Simulation summary

Within vdW-DF, BiY4AsO4 (C2/m, no. 12) is found to have a mean atomic volume of 20.2 Å³/atom.
Within DFT (PBEsol), AlWN2 (P3m1, no. 156) (under biaxial strain of +3% in the (0001) plane) is found to have a theoretical band gap of 0.00 eV.
PtWS4 (P2/m, no. 10) was studied in SevenNet-l3i5 (machine-learned potential) (remark: doubtful: it includes the strain energy of another functional's geometry), where its formation energy per atom equals -0.35 eV atom⁻¹.
Within DFT (LDA), Ir4ScLiO8 (F-43m, no. 216) is found to have an electron effective mass of 0.96 m₀.
Within DFT (PBEsol), AuNaBr2 (R-3m, no. 166) is found to have a hole effective mass (harmonic mean over directions) of 0.899 m₀.
AlGa2PAs2 (P3m1, no. 156) was studied in PW91, where its theoretical smallest direct gap equals 0.761 eV.
Sn6GeSi9 (R3m, no. 160) (-0.5% uniaxial strain parallel to [11-20]) was studied in DFT (PBEsol), where its energy difference ΔE with respect to the unstrained lattice equals 0.073 meV per atom and its longitudinal stress in uniaxial tension (+) or compression (−) equals -0.257 GPa.
Within DFT (LDA), GaCuOTe (R3m, no. 160) (under an applied pressure of 2 GPa) is found to have a mean atomic volume of 15.0 Å³/atom.
perovskite MgKF3 was studied in DFT (r2SCAN), where its mean atomic volume equals 12.5 Å³/atom. As measured, it has a volume of 12.67 Å³/atom (diffraction).
Within DFT (r2SCAN), CoFe (P-6m2) (remark: not the ground state) is found to have a DOS near EF (about ±0.2 eV) of 1.163 states/eV per atom, a spin polarization near EF of -78.30 % and a largest on-site spin moment of 2.775 μ_B. Experiment gives CoFe (Pm-3m) an ordered moment of 2.9 μB (for Fe, ordered alloy, neutron diffraction and magnetometer).
Within DFT (r2SCAN), a sheet of NiIBr is found to have a largest on-site spin moment of 1.461 μ_B.
PtPdGe2 (P4mm, no. 99) (relaxed from a Pmm2 structure) was studied in AM05 (remark: doubtful: it includes the strain energy of another functional's geometry), where its formation energy per atom equals -0.44 eV atom⁻¹.
Tl4AgScH8 (Cmmm) was studied in DFT (LDA), where its DOS near EF (about ±0.4 eV) equals 0.256 states/eV per atom.
Sc2InAlN4 (P4/mmm) was studied in DFT (PBEsol), where its unit-cell parameter a equals 3.144 angstrom, its c equals 8.895 angstrom, its mass per unit volume equals 5.435 g/cc, its mean nearest-neighbour distance equals 2.104 angstrom, its shortest In–neighbor distance in the first coordination shell equals 2.223 angstrom and its longest center-to-vertex distance in the In coordination polyhedron equals 2.420 angstrom.
Fe4SrCsAs4 (C2/m, no. 12) was studied in DFT (PBEsol) (remark: doubtful), where its spin polarization near EF equals -26.41 % and its largest on-site spin moment equals 1.275 μ_B.
rhombohedral perovskite CrLaO3 (-0.75% uniaxial strain parallel to [0001]) was studied in MACE-MPA-0 (machine-learned potential), where its mean atomic volume equals 12.2 Å³/atom. When unstrained CrLaO3 (R-3c) is measured, the volume is 11.79 Å³/atom (diffraction).
Within DFT (PBE), AlScLa2O6 (P4/mmm, no. 123) (in the unit cell of La2FeAlO6) is found to have a mean nearest-neighbour distance of 2.035 angstrom and an average distance from the Sc site to its 6 nearest neighbors of 1.955 angstrom.
Nb2O5 (P2/m, no. 10) was studied in DFT (PBEsol), where its energy relative to the Pmmn phase equals 12.72 meV per atom.
Nb3C2 (P63/mmc, no. 194) was studied in AM05, where its DOS near EF (about ±0.2 eV) equals 0.703 states/eV per atom.
Within PBE+U, NiMn3SiO7 (P63, no. 173) is found to have a mean atomic volume of 11.1 Å³/atom.
Al2GaIn3Sb6 (Cm, no. 8) (under biaxial strain of -0.8% in the (100) plane) was studied in DFT (PBEsol), where its mean atomic volume equals 31.4 Å³/atom.
Within DFT (PBEsol), δ-PbCsI3 (Pnma, no. 62) is found to have a mean atomic volume of 43.7 Å³/atom. In the lab, it shows a volume of 44.39 Å³/atom (293 K, diffraction).
Within PBE+D2, AlFe (Pm-3m, no. 221) (under an applied pressure of 2.5 GPa) is found to have a net spin moment of 0.33 μB per atom.
W2SeTe3 (P3m1, no. 156) (under biaxial strain of -1.6% in the (0001) plane) was studied in LDA (VWN), where its theoretical smallest direct gap equals 1.077 eV.
VCoB2 (I-4m2) was studied in DFT (r2SCAN) (remark: doubtful: it includes the strain energy of another functional's geometry), where its formation energy per atom equals -0.58 eV atom⁻¹.
Within PBE+D3(BJ), SrGa3 (Pm-3m) is found to have a bulk modulus B0 of 40 GPa.
Within DFT (PBE), TiZrSi2 (Pmm2, no. 25) (under an applied pressure of 15 GPa) is found to have a DOS near EF (about ±0.2 eV) of 0.494 states/eV per atom and a Fermi velocity averaged over the Fermi surface of 5.078 10⁵ m/s.
Cd3SeTe2 (C2/m, no. 12) was studied in DFT (r2SCAN) (remark: doubtful), where its DOS near EF (about ±0.4 eV) equals 0.225 states/eV per atom.
In2AsSb (P3m1, no. 156) was studied in MS2, where its mean atomic volume equals 31.3 Å³/atom.
Within DFT (PBEsol), an isolated sheet of BAs is found to have an ionization energy of 4.96 eV.
HgCdMg4As4 (Pm, no. 6) was studied in DFT (PBEsol), where its lowest q = 0 optical phonon frequency ν_opt (minus sign if imaginary) equals 20.07 cm^-1.
GeSi2 (P3m1, no. 156) was studied in HSE06@PBE, where its theoretical band gap equals 1.09 eV.